Calculated properties

WRuN2 (P3m1)
functional: vdW-DF-cx
V/N: 11.2 A^3/atom

MgRh5 (R32)
functional: DFT-PBEsol
V/N: 13.8 A^3/atom

Zn3Hg3Se2S4 (Cm)
functional: DFT-HSE06
V/N: 23.9 A^3/atom

TiWPtAl3 (Amm2), -1% uniaxial strain along [010]
functional: DFT-r2SCAN
V/N: 15.0 A^3/atom

Ga3AlSbAs3 (Pm)
functional: r2SCAN+rVV10
V/N: 24.0 A^3/atom

Ni7Cu (Fm-3m)
functional: DFT-r2SCAN
V/N: 10.6 A^3/atom

AlB2-type manganese diboride
functional: SevenNet-l3i5 (machine-learned potential)
V/N: 7.5 A^3/atom
experiment: volume 7.92 Å³/atom (diffraction)

Na2Cu2ZrTe4 (C2/m)
functional: SevenNet-0 (machine-learned potential)
V/N: 26.2 A^3/atom

HfSnS4 (Cm)
functional: PET-OMat-S+D3(BJ) (machine-learned potential)
V/N: 22.2 A^3/atom

SnGe5Si2 (Pmm2)
functional: DFT-PBEsol
V/N: 23.4 A^3/atom

In8SnPb (C2/m)
functional: DFT (LDA)
V/N: 25.4 A^3/atom

CaSb2TiO6 (R3)
functional: MACE-MPA-0 (machine-learned potential)
V/N: 15.6 A^3/atom

In2PAs (Pmn21)
functional: DFT-r2SCAN
V/N: 27.1 A^3/atom

CdSb2PbO6 (R3)
functional: DFT-PBEsol
V/N: 15.7 A^3/atom

Ta2Nb2CN (P3m1)
functional: r2SCAN+SOC
V/N: 13.7 A^3/atom

LiBaAs (P-6m2)
functional: DFT-r2SCAN
V/N: 27.1 A^3/atom